Simulation summary

When ZrTiTa2Si2 (space group P4mm) is calculated with WC, the average DOS within approximately ±0.2 eV of the Fermi level is 0.476 states/eV per atom.
When LaGa2 (P6/mmm) is measured, the formation enthalpy is -207 kJ/mol (298.15 K, liquid gallium solution calorimetry). When the La-Ga compound LaGa2 (space group P6/mmm, #191) is calculated with DFT (PBEsol), the heat of formation is -0.72 eV/atom.
When Cs2TiF4Cl2 (space group C2/m) (at 1 GPa) is calculated with DFT (PBEsol) (remark: without LO-TO splitting), the highest Γ-point phonon frequency is 582 cm⁻¹.
We ran DFT (PBEsol) on GaCuO2 (space group C2/m) (remark: doubtful: it relaxed to a cell whose proportions differ from the given one's by over 8%) and found that its shear modulus (VRH average) is 61.42 GPa, its Young's modulus (Voigt–Reuss–Hill average) is 164.1 GPa, its stiffness matrix element C11 is 243.6 GPa, its stiffness matrix element C12 is 86.99 GPa, its stiffness matrix element C13 is 107.3 GPa and its stiffness matrix element C33 is 497.3 GPa.